DFT results

CaAlGa₂ (No. 63) | r²SCAN | volume per atom: 20.1 Å^3/atom
TiNb2N3 (P63/mmc) | r²SCAN | volume per atom: 10.3 Å^3/atom
Co2Ag3 (R-3m) | PET-OMat-S (machine-learned potential) | volume per atom: 15.2 Å^3/atom
W₂IrPt (No. 65) | PBEsol | volume per atom: 14.9 Å^3/atom
Ca₃Mg₃Ag₂Au₄ (No. 8) | PBEsol | volume per atom: 21.5 Å^3/atom
15R-SiC, uniaxial [112̄0] strain of -1.6% | non-SCC DFTB (tight binding) | volume per atom: 10.4 Å^3/atom; vs experiment: unstrained SiC (P3m1): volume 10.34 Å³/atom (diffraction)
MgTiCu₂ (No. 225) | PET-OMAD-S (machine-learned potential) | volume per atom: 14.2 Å^3/atom
Ag2ZnSiTe4 (I-42m) | LDA | volume per atom: 28.8 Å^3/atom
Li₂AgIrCl₆ (No. 164) | HSE06 | volume per atom: 29.9 Å^3/atom
BaLaAg₂Sb₂ (No. 164) | WC | volume per atom: 28.4 Å^3/atom
MnP-type WP (No. 62), (001) in-plane biaxial strain of +3% | PET-OMAD-S (machine-learned potential) | volume per atom: 14.8 Å^3/atom; vs experiment: unstrained WP (Pnma): volume 14.39 Å³/atom (diffraction)
Rb₂TlInO₄ (No. 10), (010) in-plane biaxial strain of -1% | r²SCAN+D3(BJ)-ATM | volume per atom: 15.8 Å^3/atom